Calculated properties

crystal	space group	system	functional	remark	result	observed
ordered KCd0.5Hg0.5Cl3	P4/mmm	-	PBE	-	hole mass (harmonic mean over directions) 0.535 m_e	-
CoNi2Si6	P-3m1	applied [1-100]–[0001] shear of +6.75%	GFN1-xTB (tight binding)	-	energy relative to the unstrained cell 3.114 meV/atom; shear stress 1.097 GPa	-
BrC2Y3	P-3m1	biaxially strained by +1.5% in the (0001) plane	LDA	doubtful: the gap is so narrow that the bands may be crossed or inverted	computed smallest direct gap 0.118 eV	-
Cu5Nb	R-3c	-	PBE	-	computed band gap 0.00 eV	-
GePbSi	P3m1	lattice parameters set to SnGeSi values	PBEsol	-	computed band gap 0.00 eV	-
ScTaO4	Cmmm	on the lattice of AlTaO4	PBEsol	without LO-TO splitting	top optical phonon 967 cm-1	-
S3Sb2	-	two-dimensional structure, isotropic in-plane strain of +1.6%	HSE06@PBE	-	computed band gap 1.84 eV	-
Al2AsGaP2	P3m1	-	HSE06@PBE	-	computed band gap 2.16 eV	-
ordered Ge0.75Si0.25	P3m1	-	LDA	without LO-TO splitting	top optical phonon 404 cm-1	-
1T-HfS2	P-3m1	-	LDA	-	computed band gap 0.71 eV	band gap 2.0 eV (indirect)
cubic HfO3Sr	Pm-3m	at 3 gigapascals	PBE	-	lattice constant a 4.114 Å; density 7.490 g/cm³; mean distance to the nearest neighbour 2.228 Å	HfO3Sr (orthorhombic perovskite, Pnma) at ambient pressure: density 7.6 g/cm³; HfO3Sr (perovskite, Pm-3m) at ambient pressure: a = 4.08 Å (cubic perovskite cell)
stannite Cu2MnSe4Sn	-	applied [001]–[100] shear of +5.4%	PBEsol	-	mean distance to the nearest neighbour 2.421 Å; shortest distance from Sn to its first shell of neighbours 2.598 Å; longest distance from Sn to its first shell of neighbours 2.621 Å	-
NiPtSi4Ti2	Pm	biaxially strained by -1.6% in the (001) plane	PBE	-	density of states within about 0.2 eV of the Fermi level 0.402 states/eV per atom; energy relative to the unstrained cell 4.850 meV/atom; mean in-plane stress, positive in tension -2.881 GPa	-
GeN2Zn	Ima2	-	PET-OMat-S (machine-learned potential)	-	lowest optical phonon at the zone centre (negative if imaginary) -168.0 cm⁻¹	-
Al4GaInN6	P3m1	biaxially strained by +1.6% in the (11-20) plane	PBEsol	-	computed smallest direct gap 1.204 eV	-
S2Si	I-42d	lattice parameters set to GeS2 values	GW (G0W0@PBE)	-	computed smallest direct gap 4.775 eV	-
ordered TiGe0.5Si1.5	C222	applied [010]–[001] shear of +1.8%	r2SCAN	-	mean distance to the nearest neighbour 2.547 Å; shortest distance from Ti to its first shell of neighbours 2.558 Å; longest distance from Ti to its first shell of neighbours 2.853 Å	-
MgZnO2	R-3m	+2.4% uniaxial strain along [0001]	GW (G0W0@PBE)	-	computed smallest direct gap 4.357 eV	MgZnO2 (alloy, P63mc): band gap 4.5 eV (film)
Be3O4Zn	I-42m	-	MACE-MPA-0 (machine-learned potential)	-	volume 8.2 Å³/atom	-
InScNP	P3m1	-	PBE	-	elastic constant C13 55.23 GPa; elastic constant C33 133.2 GPa; elastic constant C44 21.99 GPa	-
HfPtS2Se2	P3m1	ε_[1-100] = -1%, uniaxial	PBE+D3(BJ)	doubtful: the gap is so narrow that the bands may be inverted	mean electron mass 0.48 m_e	-
ordered MgS0.5Te0.25Se0.25	P-4m2	-	PBEsol	-	density 2.956 g/cm³; mean distance to the nearest neighbour 2.522 Å; lattice constant a 4.204 Å; lattice constant c 23.39 Å; mean distance from the Mg site to its 4 nearest neighbours 2.564 Å	-
KO9Si3V	P-6c2	-	r2SCAN	-	net moment 0.00 μB/atom	-
O7Pb3Sn2	Cmcm	-	r2SCAN	-	energy of formation -1.52 eV/atom	-